DFT results

crystal; space group; measured; functional; result
AuCa6Zn5; Cmmm, No. 65; -; PET-OMat-S (machine-learned potential); "VRH shear modulus G 19.90 GPa; Hill-averaged Young's modulus 49.82 GPa; Poisson's ratio νH in the Hill approximation 0.252; speed of sound (longitudinal, polycrystalline) 3.756 km s⁻¹; vt (polycrystal) 2.163 km s⁻¹; Debye temperature ΘD from the average sound velocity 245.0 K"
CuPdScSn; F-43m, No. 216; -; PET-MAD-S 1.6 (machine-learned potential); "VRH shear modulus G 40.48 GPa; Hill-averaged Young's modulus 108.1 GPa; elastic constant C11 134.6 GPa; elastic constant C12 96.60 GPa; elastic constant C44 66.78 GPa; Poisson's ratio νH in the Hill approximation 0.335"
Hg5Se4Te4Zn3; P1, No. 1; -; PET-OMAD-S (machine-learned potential); "VRH shear modulus G 16.29 GPa; Hill-averaged Young's modulus 43.58 GPa; highest Γ-point phonon frequency of the simulation cell 207.6 1/cm; formation energy referenced to the I-42m phases of Hg2SeTe and Zn2SeTe 10.32 meV atom⁻¹; Poisson's ratio νH in the Hill approximation 0.338; speed of sound (longitudinal, polycrystalline) 3.022 km s⁻¹"
CdPbSe2Sn2Te2; Pmmm, No. 47; -; GGA-PBEsol; "VRH shear modulus G 25.23 GPa; Hill-averaged Young's modulus 65.26 GPa; Poisson's ratio νH in the Hill approximation 0.293; speed of sound (longitudinal, polycrystalline) 3.472 km s⁻¹; vt (polycrystal) 1.878 km s⁻¹; Debye temperature ΘD from the average sound velocity 205.1 K"
Gd2S3-type O3Y2; -; O3Y2 (Ia-3): shear modulus = 67 GPa, Young's modulus = 169 GPa, Poisson's ratio = 0.298 (293 K), longitudinal speed of sound = 6.931 km/s (polycrystal, 99.7% dense, ultrasonic), transverse speed of sound = 3.712 km/s (polycrystal, 99.7% dense, ultrasonic), Debye temperature = 460 K (approximate); MACE-MPA-0 (machine-learned potential); "VRH shear modulus G 62.99 GPa; Hill-averaged Young's modulus 163.3 GPa; Poisson's ratio νH in the Hill approximation 0.296; speed of sound (longitudinal, polycrystalline) 6.182 km s⁻¹; vt (polycrystal) 3.327 km s⁻¹; Debye temperature ΘD from the average sound velocity 468.2 K"
Mn3SiTa2; P6_3/mmc, No. 194; -; PET-OMat-S (machine-learned potential); "VRH shear modulus G 86.11 GPa; Hill-averaged Young's modulus 226.1 GPa; elastic constant C11 321.2 GPa; elastic constant C12 169.4 GPa; elastic constant C13 123.5 GPa; elastic constant C33 336.0 GPa"
CsHg3RbS8Sn2; P1, No. 1; -; r²SCAN; "VRH shear modulus G 6.56 GPa; Hill-averaged Young's modulus 17.29 GPa; formation energy referenced to the P-1 phases of Cs2Hg3Sn2S8 and Rb2Hg3Sn2S8 0.718 meV atom⁻¹; Poisson's ratio νH in the Hill approximation 0.319; speed of sound (longitudinal, polycrystalline) 2.252 km s⁻¹; vt (polycrystal) 1.162 km s⁻¹"
MoRu2Ti3; P4/mmm, No. 123; -; PET-OMat-S (machine-learned potential); "VRH shear modulus G 73.03 GPa; Hill-averaged Young's modulus 194.8 GPa; elastic constant C11 326.5 GPa; elastic constant C12 141.6 GPa; elastic constant C13 125.9 GPa; elastic constant C33 319.8 GPa"
Mg4IrRh3; R-3m; -; SevenNet-l3i5 (machine-learned potential); "VRH shear modulus G 38.71 GPa; Hill-averaged Young's modulus 105.9 GPa; elastic constant C11 199.3 GPa; elastic constant C12 108.2 GPa; elastic constant C13 94.19 GPa; elastic constant C33 205.2 GPa"
GaI4K2Na; P2/m, No. 10; -; PET-OMat-S (machine-learned potential); "VRH shear modulus G 6.63 GPa; Hill-averaged Young's modulus 16.95 GPa; Poisson's ratio νH in the Hill approximation 0.279"
Zr3Co3Zn2Hg; Amm2; -; MACE-MPA-0 (machine-learned potential); "VRH shear modulus G 45.37 GPa; Hill-averaged Young's modulus 121.6 GPa; highest Γ-point phonon frequency of the simulation cell 219.3 1/cm; formation energy referenced to the P-62m phases of ZrCoZn and ZrCoHg -12.21 meV atom⁻¹; Poisson's ratio νH in the Hill approximation 0.340; speed of sound (longitudinal, polycrystalline) 4.606 km s⁻¹"
Al2Co3Mg; P4/mmm, No. 123; -; PET-OMat-S (machine-learned potential); "VRH shear modulus G 94.97 GPa; Hill-averaged Young's modulus 232.1 GPa; elastic constant C11 243.3 GPa; elastic constant C12 94.15 GPa; elastic constant C13 88.75 GPa; elastic constant C33 222.1 GPa"
Ag5Ni2Pt; Cmmm, No. 65; -; EAM (force field); "VRH shear modulus G 43.84 GPa; Hill-averaged Young's modulus 118.4 GPa; highest Γ-point phonon frequency of the simulation cell 204.1 1/cm; formation energy referenced to the Cmmm phases of Pt3Ag5 and Ni3Ag5 -2.508 meV atom⁻¹; Poisson's ratio νH in the Hill approximation 0.351; speed of sound (longitudinal, polycrystalline) 4.065 km s⁻¹"
NO2SrTa; I4cm, No. 108; -; HSE; "VRH shear modulus G 103.6 GPa; Hill-averaged Young's modulus 250.2 GPa; elastic constant C11 311.7 GPa; elastic constant C12 88.73 GPa; elastic constant C13 89.40 GPa; elastic constant C33 172.7 GPa"
HfTi2V2N5; I4/mmm; -; MACE-MPA-0 (machine-learned potential); "VRH shear modulus G 127.1 GPa; Hill-averaged Young's modulus 326.5 GPa; elastic constant C11 462.7 GPa; elastic constant C12 208.8 GPa; elastic constant C13 142.6 GPa; elastic constant C33 384.3 GPa"
SSeTe2Zn4; Cm, No. 8; -; PET-OMat-S (machine-learned potential); "VRH shear modulus G 25.06 GPa; Hill-averaged Young's modulus 64.51 GPa; highest Γ-point phonon frequency of the simulation cell 266.6 1/cm; formation energy referenced to the Cm phases of Zn4SeTe3 and Zn4SeS3 30.40 meV atom⁻¹; Poisson's ratio νH in the Hill approximation 0.287; speed of sound (longitudinal, polycrystalline) 4.063 km s⁻¹"
HgMgSe2; Pmn2_1, No. 31; -; PET-OMAD-S (machine-learned potential); "VRH shear modulus G 13.00 GPa; Hill-averaged Young's modulus 35.73 GPa; Poisson's ratio νH in the Hill approximation 0.374; speed of sound (longitudinal, polycrystalline) 3.335 km s⁻¹; vt (polycrystal) 1.498 km s⁻¹; Debye temperature ΘD from the average sound velocity 166.8 K"
HfNi2Ti; P2_1/m, No. 11; -; MACE-MPA-0 (machine-learned potential); "VRH shear modulus G 34.70 GPa; Hill-averaged Young's modulus 95.21 GPa; Poisson's ratio νH in the Hill approximation 0.372; speed of sound (longitudinal, polycrystalline) 4.235 km s⁻¹; vt (polycrystal) 1.914 km s⁻¹; Debye temperature ΘD from the average sound velocity 260.2 K"
Ti4W; P2_1/m, No. 11; -; PET-MAD-S 1.6 (machine-learned potential); "VRH shear modulus G 41.29 GPa; Hill-averaged Young's modulus 110.8 GPa; Poisson's ratio νH in the Hill approximation 0.342; speed of sound (longitudinal, polycrystalline) 4.827 km s⁻¹; vt (polycrystal) 2.367 km s⁻¹; Debye temperature ΘD from the average sound velocity 308.3 K"
Cd3Te5Zn2; I-4m2, No. 119; -; PET-MAD-S 1.6 (machine-learned potential); "VRH shear modulus G 17.03 GPa; Hill-averaged Young's modulus 44.91 GPa; elastic constant C11 67.64 GPa; elastic constant C12 20.65 GPa; elastic constant C13 34.39 GPa; elastic constant C33 57.81 GPa"
As3PSc8Se4; R-3m, No. 166; -; SevenNet-0 (machine-learned potential); "VRH shear modulus G 32.30 GPa; Hill-averaged Young's modulus 84.83 GPa; elastic constant C11 113.4 GPa; elastic constant C12 50.40 GPa; elastic constant C13 59.22 GPa; elastic constant C33 118.6 GPa"
AlScSe2Te; Imm2, No. 44; -; GGA-PBEsol; "VRH shear modulus G 25.39 GPa; Hill-averaged Young's modulus 64.82 GPa; formation energy referenced to the Immm phases of Sc2Se2Te and Al2Se2Te 33.28 meV atom⁻¹; Poisson's ratio νH in the Hill approximation 0.276; speed of sound (longitudinal, polycrystalline) 4.156 km s⁻¹; vt (polycrystal) 2.310 km s⁻¹"
Ni7Pd3; P-6m2, No. 187; -; PET-OMat-S (machine-learned potential); "VRH shear modulus G 55.85 GPa; Hill-averaged Young's modulus 152.3 GPa; elastic constant C11 286.3 GPa; elastic constant C12 160.3 GPa; elastic constant C13 123.7 GPa; elastic constant C33 291.7 GPa"
Cu3FrNa2P2; R-3m, No. 166; -; PET-MAD-S 1.6 (machine-learned potential); "VRH shear modulus G 16.45 GPa; Hill-averaged Young's modulus 41.98 GPa; elastic constant C11 55.35 GPa; elastic constant C12 18.82 GPa; elastic constant C13 15.81 GPa; elastic constant C33 70.16 GPa"
AgAs3Sn2; Cc, No. 9; -; PET-MAD-S 1.6 (machine-learned potential); "VRH shear modulus G 18.13 GPa; Hill-averaged Young's modulus 48.86 GPa; Poisson's ratio νH in the Hill approximation 0.347; speed of sound (longitudinal, polycrystalline) 3.701 km s⁻¹; vt (polycrystal) 1.791 km s⁻¹; Debye temperature ΘD from the average sound velocity 197.6 K"
Co3Sc2Zr; P4/mmm, No. 123; -; MACE-MPA-0 (machine-learned potential); "VRH shear modulus G 55.31 GPa; Hill-averaged Young's modulus 143.9 GPa; elastic constant C11 218.1 GPa; elastic constant C12 76.27 GPa; elastic constant C13 70.45 GPa; elastic constant C33 211.8 GPa"
Hf4MoPd3; P4/mmm, No. 123; -; PET-OMAD-S (machine-learned potential); "VRH shear modulus G 30.65 GPa; Hill-averaged Young's modulus 86.05 GPa; elastic constant C11 173.3 GPa; elastic constant C12 135.1 GPa; elastic constant C13 141.8 GPa; elastic constant C33 156.7 GPa"
In6GaN7; R-3; -; GGA-PBEsol; "VRH shear modulus G 107.0 GPa; Hill-averaged Young's modulus 268.3 GPa; elastic constant C11 339.3 GPa; elastic constant C12 111.1 GPa; elastic constant C13 95.05 GPa; elastic constant C33 355.4 GPa"
Ag2CdGeSe3Te; Amm2, No. 38; -; PET-OMAD-S (machine-learned potential); "VRH shear modulus G 11.77 GPa; Hill-averaged Young's modulus 32.61 GPa; highest Γ-point phonon frequency of the simulation cell 256.2 1/cm; Poisson's ratio νH in the Hill approximation 0.385; speed of sound (longitudinal, polycrystalline) 3.277 km s⁻¹; vt (polycrystal) 1.417 km s⁻¹"
ClEuH; P4/nmm, No. 129; -; GGA-PBEsol; "VRH shear modulus G 29.91 GPa; Hill-averaged Young's modulus 74.39 GPa; elastic constant C11 89.75 GPa; elastic constant C12 28.50 GPa; elastic constant C13 33.50 GPa; elastic constant C33 67.55 GPa"
BeMg5NiO8; Immm, No. 71; -; MACE-MPA-0+D3(BJ) (machine-learned potential); "VRH shear modulus G 84.00 GPa; Hill-averaged Young's modulus 210.7 GPa; highest Γ-point phonon frequency of the simulation cell 607.0 1/cm; Poisson's ratio νH in the Hill approximation 0.254; speed of sound (longitudinal, polycrystalline) 8.238 km s⁻¹; vt (polycrystal) 4.731 km s⁻¹"
Cu21Ge2Si; Immm, No. 71; -; PET-MAD-S 1.6 (machine-learned potential); "VRH shear modulus G 50.39 GPa; Hill-averaged Young's modulus 134.1 GPa; highest Γ-point phonon frequency of the simulation cell 272.0 1/cm; formation energy referenced to the Fm-3m phases of Cu7Si and Cu7Ge -0.485 meV atom⁻¹; Poisson's ratio νH in the Hill approximation 0.331; speed of sound (longitudinal, polycrystalline) 4.748 km s⁻¹"